vdW-DF3-opt2 run on Pd2Ga2Ge in No. 164 finished: theoretical bandgap energy = 0.0 eV
r2SCAN run on SrMg2N2 in No. 164, +0.75% uniaxial strain along [1-100] finished: strain energy E_s = 0.407 meV per atom, uniaxial stress (+ tensile, − compressive) = 1.323 GPa
PBEsol run on half-Heusler ScNiBi in F-43m finished: ρ_calc = 8.855 g/cm³, mean NN distance = 2.670 Å, cell length a = 6.167 Å, Sc-site bond length averaged over the 4 nearest neighbours = 2.670 Å [experimental value: a = 6.182 Å (powder XRD)]
LDA run on SrMgZn2Si2 in No. 164 finished: D(E) averaged from about 0.2 eV below to about 0.2 eV above E_F = 0.222 states/eV per atom